When LaIr3Cu2 (space group P6/mmm) is calculated with DFT (r2SCAN), the volume is 16.7 Å³/atom. When half-Heusler MgPtSb is calculated with DFT (r2SCAN), the volume is 20.8 Å³/atom. When ordered CdSe0.8Te0.2 (space group R3m) is calculated with DFT (LDA), the volume is 28.4 Å³/atom. We ran DFT (r2SCAN) on barium indium oxide (Ba2In2O5) (space group C2/m) and found that its volume is 17.2 Å³/atom. Experimentally, Ba2In2O5 (Ima2) has a volume of 16.97 Å³/atom (diffraction). When Ca4ZnCuO6 (space group C2/m) is calculated with SevenNet-l3i5 (machine-learned potential), the volume is 13.0 Å³/atom. We ran hybrid DFT (HSE06) on MgAgSe2O6 (space group C2/m) (+2.4% uniaxial strain along [100]) and found that its volume is 15.2 Å³/atom. When the Pt-Ni-Al compound PtNiAl2 (space group Fm-3m) is calculated with DFT (PBEsol), the volume is 13.1 Å³/atom. When HgS3Se3Zn5 (space group P3m1) is calculated with PBEsol+D3, the volume is 21.6 Å³/atom. When CGe3 (space group P-4m2) is calculated with optB88-vdW, the volume is 17.9 Å³/atom. When the potassium zirconium hydride K2ZrH6 (space group P-62m) is calculated with MS2, the volume is 12.8 Å³/atom. We ran DFT (PBEsol) on MnP-type palladium monosilicide (space group Pnma) (biaxial ε_∥ = -2%, (001) plane) and found that its volume is 14.3 Å³/atom. Experiment gives unstrained PdSi (Pnma) a volume of 14.65 Å³/atom (diffraction). When AgAsSc2Se2 (space group I-4m2) (under uniaxial strain of +1% in the [100] direction) is calculated with optB86b-vdW, the volume is 27.5 Å³/atom. We ran PET-OMat-S (machine-learned potential) on ZrTiAu (space group I4mm) and found that its volume is 19.2 Å³/atom. We ran MS0 on the Sr-Ta-Pt compound SrTaPt (space group P4/nmm) and found that its volume is 25.4 Å³/atom. We ran DFT (r2SCAN) on the Sr-Co-Au compound Sr4CoAu (space group P4/mmm) and found that its volume is 37.7 Å³/atom. When Ca6HfS6Se2 (space group Fm-3m) is calculated with MACE-MPA-0 (machine-learned potential), the volume is 25.5 Å³/atom. We ran hybrid DFT (HSE06) on the Hf-Ta-Ir compound Hf2TaIr (space group P4/mmm) and found that its volume is 18.6 Å³/atom. When tin(IV) sulfide (SnS2) (space group Pnnm) is calculated with DFT (r2SCAN), the volume is 26.3 Å³/atom. When Mg3HgS4 (space group P-43m) (at 2 GPa) is calculated with DFT (r2SCAN), the volume is 22.7 Å³/atom. We ran r2SCAN+rVV10 on Mg2AlNbO6 (space group R3) and found that its volume is 10.0 Å³/atom. When PtPd (space group P-6m2) is calculated with TM, the volume is 14.9 Å³/atom. When the niobium aluminum carbide NbAl2C2 (space group R-3m) is calculated with DFT (r2SCAN), the volume is 11.9 Å³/atom. When YTiPt (space group P4/nmm) is calculated with DFT (LDA), the volume is 20.3 Å³/atom. When Zr6WPt (space group I4/mmm) (at 3 GPa) is calculated with hybrid DFT (HSE06), the volume is 20.2 Å³/atom. We ran SevenNet-0 (machine-learned potential) on the niobium vanadium gallium carbide Nb3VGa2C2 (space group P3m1) and found that its volume is 14.2 Å³/atom. We ran BLYP on the strontium magnesium oxide Sr3MgO (space group Pm-3m) and found that its volume is 30.7 Å³/atom. We ran MACE-MPA-0 (machine-learned potential) on the strontium palladium arsenide Sr3PdAs4 (space group Immm) and found that its volume is 27.4 Å³/atom. When the Mg-Zr-Rh-Cu compound MgZrRhCu (space group F-43m) is calculated with PET-OMat-S (machine-learned potential), the volume is 16.5 Å³/atom. We ran r2SCANh on the silver zinc indium oxide AgZn2InO4 (space group I-42m) (under uniaxial strain of -3% in the [110] direction) and found that its volume is 13.6 Å³/atom. When stannite-type copper manganese tin selenide (biaxial ε_∥ = +1%, (001) plane) is calculated with DFT (r2SCAN), the volume is 23.8 Å³/atom. When ordered InP0.25Sb0.75 (space group R3m) is calculated with PET-OMAD-S (machine-learned potential), the volume is 32.2 Å³/atom. When germanium oxide (GeO2) (space group Pa-3) is calculated with HISS, the volume is 8.4 Å³/atom. In the lab, GeO2 (P42/mnm) shows a volume of 9.22 Å³/atom (diffraction).